Computed values

We ran DFT-PBE on rocksalt aluminum antimonide and found that its DOS near EF (about ±0.4 eV) is 0.538 states/eV per atom. We ran MACE-MPA-0 (machine-learned potential) on SnSi4Ge5 [R3m] and found that its volume per atom is 23.1 Å^3/atom. When rhombohedral ordered YSc₀.₅Al₀.₅N₂ [R-3m] is calculated with TPSS (remark: doubtful: the gap is so narrow that the bands may be inverted), the mh* (harmonic average over directions) is 0.406 m_0. When CoNi4Si10 [I4/m] (at 10 GPa) is calculated with SevenNet-l3i5 (machine-learned potential), the volume per atom is 12.6 Å^3/atom. We ran PBE0 on a 2D form of gallium(II) sulfide (in-plane εxx = εyy = +2.4%) and found that its calculated lowest direct bandgap is 3.342 eV. We ran DFT-PBEsol on Mg4NSbI2 [I-4m2] and found that its volumetric mass density is 4.331 g/cm³, its nearest-neighbor distance averaged over all atoms is 2.509 angstrom, its lattice parameter along the a axis is 5.555 angstrom, its cell length c is 12.09 angstrom and its mean distance between the iodine site and the 4 closest atoms is 2.876 angstrom. We ran DFT (LDA) on HfZrS3Se [P3m1] (+2% uniaxial strain along [0001], other dimensions held) (remark: doubtful: the gap is so narrow that the bands may be inverted) and found that its mh* (harmonic average over directions) is 0.275 m_0. Experimentally, HfO2 (P21/c) at ambient pressure has a volume of 11.53 Å³/atom (diffraction). When monoclinic HfO2 [P21/c] (at 7.5 GPa) is calculated with DFT-PBE, the volume per atom is 11.3 Å^3/atom. When rhombohedral silver chromium disulfide [R3m] (+2% [0001] uniaxial strain) is calculated with DFT-PBEsol, the magnetic moment per atom is 0.75 Bohr magnetons per atom. We ran HSE06@PBE on tetragonal ordered Ge₂.₅Si₀.₅N₄ [I-4] and found that its calculated electronic band gap is 3.56 eV. We ran DFT-PBEsol on tetragonal ordered W₀.₅Mo₀.₅O₂ [I-4m2] (P = 5 GPa) and found that its lattice parameter along the a axis is 3.931 angstrom, its cell length c is 8.056 angstrom, its volumetric mass density is 9.172 g/cm³, its nearest-neighbor distance averaged over all atoms is 1.967 angstrom and its mean distance between the molybdenum site and the 6 closest atoms is 2.008 angstrom. We ran DFT-PBE on In3AlO6 [R3] (remark: without LO-TO splitting) and found that its highest optical phonon frequency at Γ is 607 cm-1. We ran DFT-PBEsol on tetragonal SRO [I4/mcm] (biaxial ε∥ = -1.6%, (001) plane) and found that its ε⊥ (normal to the (001) plane) is 1.411 %. When tetragonal mercury barium iron oxide HgBa₂FeO₄ [P4/mmm] is calculated with DFT-PBEsol (remark: doubtful), the cell length c is 9.544 angstrom. When Zn2GeSiN4 [Pc] (+2% uniaxial strain along [001]) is calculated with DFT-PBEsol, the volume per atom is 10.9 Å^3/atom. We ran DFT-PBEsol on rhombohedral ordered Cd₀.₆₂₅Zn₀.₃₇₅S₀.₈₇₅Se₀.₁₂₅ [R3m] and found that its calculated electronic band gap is 0.92 eV. When monoclinic zirconium niobium ruthenium silicide ZrNb₂RuSi₄ [Pm] is calculated with PET-OMAD-S (machine-learned potential), the formation energy is -0.68 eV atom⁻¹. When tetragonal Be₁₂Pt intermetallic [I4/mmm] (+2.25% strain along the [001] axis, no transverse cell relaxation) is calculated with CHGNet 0.3.0 (machine-learned potential), the strain energy is 2.264 meV per atom and the uniaxial stress (tension positive) is 3.474 GPa. We ran HSE06@PBE on zinc aluminate spinel [Fd-3m] (+1.5% [111] uniaxial strain) and found that its calculated lowest direct bandgap is 5.782 eV. When trigonal AsAl₃B₂N₆ [P3m1] is calculated with PET-MAD-S 1.6 (machine-learned potential), the formation energy is -0.75 eV atom⁻¹. When orthorhombic TaMo intermetallic [Cmmm] (biaxial ε∥ = +1.6%, (001) plane) is calculated with DFT-PBE, the calculated electronic band gap is 0.00 eV. When KFeSe2 [C2/c] (+1% biaxial strain in the (001) plane) is calculated with DFT-r2SCAN, the volume per atom is 28.6 Å^3/atom. When rhombohedral WSiC₂ [R3m] is calculated with PET-OMat-S (machine-learned potential), the K0 is 216 GPa. In experiments on SiO2 (amorphous), the electron mass is 0.5 m_e (film, tunnelling effective mass, thermally grown thin oxide, Fowler-Nordheim tunnelling). We ran DFT (LDA) on SiO2 [Ima2] and found that its average electron effective mass is 0.62 m_0.